DFT results

MACE-MPA-0 (machine-learned potential) run on Ta5VN3 (#8) (remark: without LO-TO splitting) finished: highest-frequency Γ mode without LO–TO splitting = 557 cm-1
PBE run on TaNbN (#156) finished: density of states within about 0.2 eV of the Fermi energy = 0.408 states/eV per atom, Fermi velocity averaged over the Fermi surface = 6.110 10⁵ m/s, G_Hill = 120.3 GPa, E_Hill = 311.4 GPa, C11 = 423.4 GPa, C12 = 118.3 GPa
PBEsol run on Ga5AlN6 (#156), -1.2% biaxial strain in the (0001) plane finished: elastic strain energy = 4.626 meV/atom, mean in-plane stress σ∥ (positive = tensile) = -5.455 GPa
PBEsol run on TaTiN (#129), +0.5% biaxial strain in the (100) plane finished: density of states within about 0.2 eV of the Fermi energy = 0.982 states/eV per atom
HSEsol run on TiV3O6 (R3), -0.5% biaxial strain in the (0001) plane finished: magnetic moment = 0.1 μ_B/atom
PBEsol run on YInN2 (C2/m), R-3m order finished: atomic volume = 13 Å^3/atom
MACE-MPA-0 (machine-learned potential) run on Pd3In2CuSn2 (#25) (remark: doubtful: it relaxed to a cell whose proportions differ from the given one's by over 8%) finished: bulk modulus B0 = 54 GPa
PET-OMat-S (machine-learned potential) run on CdHgTe2 (P4/mmm) finished: atomic volume = 29 Å^3/atom
LDA run on MoVTe2Se2 (#156), +1.5% biaxial strain in the (0001) plane finished: calculated VBM–CBM gap = 0.0 eV
AM05 run on SnAs2S2Te2 (#119) finished: calculated VBM–CBM gap = 0.0 eV
r2SCAN run on rock-salt InSb finished: atomic volume = 28 Å^3/atom; vs observed: InSb (F-43m): volume 33.85 Å³/atom (diffraction)
LDA run on WReS3Se (#156) finished: magnetic moment = 0.0 μ_B/atom
MACE-MPA-0 (machine-learned potential) run on ordered BiIn0.5Ga0.5O3 (#187) finished: atomic volume = 15 Å^3/atom
PBE+U run on MnNi3Ge2O8 (#26) finished: formation energy = -1.8 eV atom⁻¹
LDA+U run on Sr3VMnO8 (#160), +3% biaxial strain in the (0001) plane finished: calculated VBM–CBM gap = 1.7 eV
SevenNet-l3i5 (machine-learned potential) run on Hf3Ti5N8 (P-4m2) finished: formation energy = -1.8 eV atom⁻¹
PBE run on MgTe (F-43m), at 3 GPa finished: lattice constant a = 6.347 angstrom, mass density = 3.946 g/cm3, average nearest-neighbor distance ⟨dNN⟩ = 2.748 angstrom; vs observed: MgTe (zincblende, F-43m) at ambient pressure: a = 6.42 Å; MgTe (β, wurtzite, P63mc) at ambient pressure: density 3.81 g/cm³
LDA run on BaZnOS (#63), -1% uniaxial strain along [100] finished: calculated VBM–CBM gap = 2.1 eV; vs observed: unstrained BaZnOS (Cmcm): band gap 3.9 eV (powder, diffuse reflectance)
LDA run on ZnSiO3 (#12) finished: atomic volume = 9 Å^3/atom; vs observed: ZnSiO3 (C2/c): volume 11.05 Å³/atom (diffraction)
MACE-MPA-0+D3(BJ) (machine-learned potential) run on ordered Mg0.5Zn0.5Cl2 (#12) finished: atomic volume = 22 Å^3/atom
r2SCAN run on NaTl-type LiCd (Fd-3m) finished: lowest zone-center optical phonon frequency (negative if imaginary) = 114.7 cm-1
PBEsol run on Cs2HgO2 (#139), +2% biaxial strain in the (001) plane finished: calculated smallest valence-to-conduction band gap at the same k-point = 2.084 eV
r2SCAN+rVV10 run on In2S3 (R-3m) finished: lowest zone-center optical phonon frequency (negative if imaginary) = -82.66 cm-1
HSE06@PBE run on ordered W0.5Mo0.5Se2 (#51), +2% biaxial strain in the (100) plane finished: calculated VBM–CBM gap = 1.2 eV; vs observed: W0.5Mo0.5Se2 (monolayer, P63/mmc): optical gap 1.63 eV (monolayer, 12 K, photoluminescence)
LDA run on ordered AlP0.4As0.6 (#160) finished: electron effective mass = 0.31 m₀
PET-OMat-S (machine-learned potential) run on zinc-blende AlAs (F-43m) finished: atomic volume = 24 Å^3/atom; vs observed: volume 22.67 Å³/atom (diffraction)
PBEsol run on CdLaPd (#189) finished: atomic volume = 23 Å^3/atom
PBEsol run on Fe3Co2Ni (#123), -3.6% biaxial strain in the (001) plane (remark: doubtful) finished: mean in-plane stress σ∥ (positive = tensile) = 0.174 GPa
PBE run on Hf4ZrCN4 (#160) finished: lattice constant a = 3.236 angstrom, lattice parameter c = 39.54 angstrom, mass density = 12.13 g/cm3, average nearest-neighbor distance ⟨dNN⟩ = 2.266 angstrom, smallest first-neighbour distance of zirconium = 2.304 angstrom, distance from Zr to its farthest first-shell neighbor = 2.357 angstrom
LDA run on LiZnSb (#186), +1.2% uniaxial strain along [010] finished: elastic strain energy = 0.625 meV/atom, σ_uniaxial (tensile > 0) = 0.981 GPa, orientationally averaged effective hole mass (harmonic average) = 0.125 m₀
MACE-MPA-0 (machine-learned potential) run on ZrMoN2 (P-3m1) finished: C44 = 124.0 GPa
PBE+SOC run on AgCdInSb2 (#36) finished: density of states within about 0.2 eV of the Fermi energy = 0.359 states/eV per atom